Calculated properties

ReW2NbS8 [Pmm2], uniaxial strain ε = +0.8% along [001] / HSE06@PBE / calculated lowest direct bandgap: 1.743 eV
rutile-type SiO2, shear strain of +2.4% between the [100] and [001] directions / LDA / calculated lowest direct bandgap: 5.659 eV; vs experiment: unstrained SiO2 (P42/mnm): optical gap 8.75 eV (single crystal, 290 K, optical absorption threshold)
ZrHfCa2O6 [Fm-3m] / PBE / calculated lowest direct bandgap: 3.531 eV
WCa3O6 [R-3], biaxial ε_∥ = +2%, (0001) plane / HSE06@PBE / calculated lowest direct bandgap: 5.130 eV
FeNbSb [F-43m], uniaxial [001] strain of +4.5%, laterally clamped / PBE / calculated lowest direct bandgap: 0.919 eV
NbTaLi2O6 [R-3], at 8 GPa / r2SCAN / calculated lowest direct bandgap: 3.477 eV
NiPtHf2Ge2 [P-4m2], biaxially strained by +2% in the (001) plane, cell otherwise fixed / GW (G0W0 from PBE) / calculated lowest direct bandgap: 1.065 eV
Ba2BiTaO6 [C2/m], -1.5% biaxial strain in the (100) plane / HSE06@PBE (remark: doubtful: the step to a band edge, which was taken from another method's bands, may not hold here) / calculated lowest direct bandgap: 3.530 eV; vs experiment: Ba2BiTaO6 (R-3): band gap 3.2 eV (film, 40 nm, optical absorption)
PbCaHf2O6 [Pmm2], at 6 GPa / HSE06@PBE / calculated lowest direct bandgap: 4.778 eV
3C-SiC [F-43m], uniaxial strain ε = -1.5% along [001] / PBE+D3(BJ) / calculated lowest direct bandgap: 4.526 eV; vs experiment: unstrained SiC (3C, F-43m): smallest direct gap 6.0 eV (298 K)
wurtzite SiGe [P63mc] / PBE / calculated lowest direct bandgap: 0.387 eV
Al4Ba2AsP3 [P2_1] / HSE06 / calculated lowest direct bandgap: 1.660 eV
greenockite (CdS), biaxial ε_∥ = +2.4%, (0001) plane / PBE0@PBE / calculated lowest direct bandgap: 2.737 eV; vs experiment: unstrained CdS (P63mc): band gap 2.4 eV (295 K)
cubic LaAlO3 [Pm-3m], at 3 GPa / HSE06 / calculated lowest direct bandgap: 5.093 eV; vs experiment: LaAlO3 (rhombohedral perovskite, R-3c) at ambient pressure: band gap 5.5 eV (single crystal, 300 K, VUV optical absorption)
In2ScYN4 [Pm] / LAK / calculated lowest direct bandgap: 1.882 eV
PtZrS4, two-dimensional crystal, +1.6% uniaxial strain along the shortest lattice vector, other dimensions fixed / GFN1-xTB (tight binding) / calculated lowest direct bandgap: 0.900 eV
Al5GaP3As3 [P3m1] / r2SCAN / calculated lowest direct bandgap: 1.996 eV
YNa3Cl6 [Fm-3m] / PBE0@PBE / calculated lowest direct bandgap: 5.920 eV
Zr3Si3N8 [R3] / PBE0@PBE / calculated lowest direct bandgap: 4.472 eV
YGaN2 [R3m] / PBE0@PBE / calculated lowest direct bandgap: 3.006 eV
InAl2N3 [P-3m1], biaxial ε_∥ = -2%, (0001) plane / HSE06@PBE / calculated lowest direct bandgap: 3.998 eV
TaScBa2O6 [P4/mmm] / HSEsol / calculated lowest direct bandgap: 2.394 eV; vs experiment: TaScBa2O6 (Fm-3m): band gap 4.66 eV (powder, diffuse reflectance)
MgI2 [R-3m], biaxial ε_∥ = +3%, (0001) plane / GW (G0W0 from PBE) / calculated lowest direct bandgap: 5.034 eV
sellaite (MgF2) / r2SCANh / calculated lowest direct bandgap: 9.017 eV; vs experiment: band gap 12.2 eV